Calculated properties

At the optB88-vdW level, Ti3NiN in Cmcm (on the lattice of Zr3NiN) shows a DOS within ~0.2 eV of EF of 0.919 states/eV per atom.

According to LDA, TiZnGe in P-6m2 has a formation energy from the elements of -0.29 eV/atom.

At the PBEsol level, ScBi2SbS6 in No. 1 (+2.4% strain along [001], no Poisson relaxation) (remark: without LO-TO splitting) shows a highest phonon wavenumber at q = 0 (without LO–TO splitting) of 326 cm-1.

At the r2SCAN level, Mg2Al3In3 in No. 21 shows a volumetric mass density of 4.751 g/cc, a mean nearest-neighbour (NN) spacing of 3.027 Å, a unit cell dimension a of 6.146 Å, a lattice parameter b of 8.682 Å, a unit cell dimension c of 6.209 Å and an average nearest-neighbor distance around In (CN = 12) of 3.089 Å.

At the GAM level, CuGaC4PN3 in No. 160 (remark: doubtful: it includes the strain energy of another functional's geometry) shows a CuGaC4N4–CuGaC4P4 mixing energy (P-43m endmembers as reference) of -28.97 meV/atom.

At the HISS level, YNi4Cu in No. 216 shows a theoretical bandgap energy of 0.00 eV.

According to r2SCAN, CoGe2 in No. 64 (+1.5% (001) biaxial strain) has a frequency of the lowest Γ-point optical mode (negative values denote imaginary frequencies) of 113.1 cm-1.

According to HSE06, Ag2InAuSn2 in No. 115 has a theoretical bandgap energy of 0.00 eV.

According to optB88-vdW, WMo3Te8 in No. 44 (remark: doubtful) has a conduction-band effective mass of 0.53 m₀.

At the HSE06 level, BaSrLaRuO6 in No. 146 (uniaxial [11-20] strain of -1.5%) (remark: not the ground state; without LO-TO splitting) shows a highest phonon wavenumber at q = 0 (without LO–TO splitting) of 751 cm-1.

At the PBEsol level, In4GaAlN6 in P3m1 shows a frequency of the lowest Γ-point optical mode (negative values denote imaginary frequencies) of 50.54 cm-1, a κl,avg (300 K) of 53.27 W/(m K), a κL perpendicular to c at room temperature of 61.42 W/(m K) and a mean phonon thermal conductivity κph at room temperature, excluding phonon-isotope scattering of 54.05 W/(m K).

According to PET-OMAD-S (machine-learned potential), AuInTe2 in P1 (+1.6% biaxial strain in the (001) plane, other dimensions held) has a strain energy per atom of 3.316 meV/atom and a direction-averaged in-plane stress σip (positive for tension) of 1.046 GPa.

According to rVV10, TeAsCl in No. 186 (uniaxial [1-100] strain of -2.4%) has a V/N of 27.4 Å^3/atom.

Measurements on unstrained AlCu (C2/m) find a volume of 14.03 Å³/atom (diffraction). According to PBEsol, AlCu in No. 191 (uniaxial [1-100] strain of -2.4%) has a V/N of 14.7 Å^3/atom.

At the HSE06 level, Co3Cu in No. 123 (remark: doubtful: the run may have ended in a false, metastable or unconverged electronic or spin state) shows a magnetic moment per atom of 1.45 Bohr magnetons per atom.

At the PET-OMat-S (machine-learned potential) level, ZrSn2C3 in Imm2 shows a frequency of the lowest Γ-point optical mode (negative values denote imaginary frequencies) of 117.4 cm-1.

At the optB88-vdW level, CdHg2ZnS4 in No. 121 shows a V/N of 24.2 Å^3/atom.

At the HSE06 level, Ti3CuN in No. 194 shows a theoretical bandgap energy of 0.00 eV.

According to PBEsol, NiPtAl2 in No. 123 (uniaxial [001] strain of -1.6%) has a DOS within ~0.2 eV of EF of 0.401 states/eV per atom and a mean Fermi velocity ⟨vF⟩ of 6.882 10⁵ m/s.

In the lab, Ca2SiO4 (P21/c) shows a volume of 14.02 Å³/atom (298 K, diffraction). At the BEEF-vdW level, K2NiF4-type Ca2SiO4 in I4/mmm shows a V/N of 11.0 Å^3/atom.

Measurements on unstrained IrO2 (P42/mnm) find a resistivity of 50 μΩ cm (300 K). According to r2SCAN, IrO2 in No. 136 (uniaxial [001] strain of -3%) has a room-temperature resistivity of 8.9 μΩ-cm.

According to vdW-DF2, AuCu in No. 187 has a DOS within ~0.2 eV of EF of 0.309 states/eV per atom, a mean Fermi velocity ⟨vF⟩ of 11.37 10⁵ m/s, a polarization-averaged intraband plasma energy of 7.930 eV, a basal-plane Drude plasma energy ħω_p of 7.923 eV, an intraband plasma energy for polarisation parallel to the c axis of 7.944 eV and an orientation-averaged ρλ product of 9.148 10⁻¹⁶ Ω m².

According to HSE12s+SOC, LaPd2Al in No. 59 has a theoretical bandgap energy of 0.00 eV.

According to HSE06, MnPd2Pb in Fm-3m (on the lattice of MnPd2Sn) has a DOS within ~0.2 eV of EF of 0.309 states/eV per atom, a spin polarization P close to the Fermi level of -4.97 % and a largest on-site spin moment of 4.497 μB.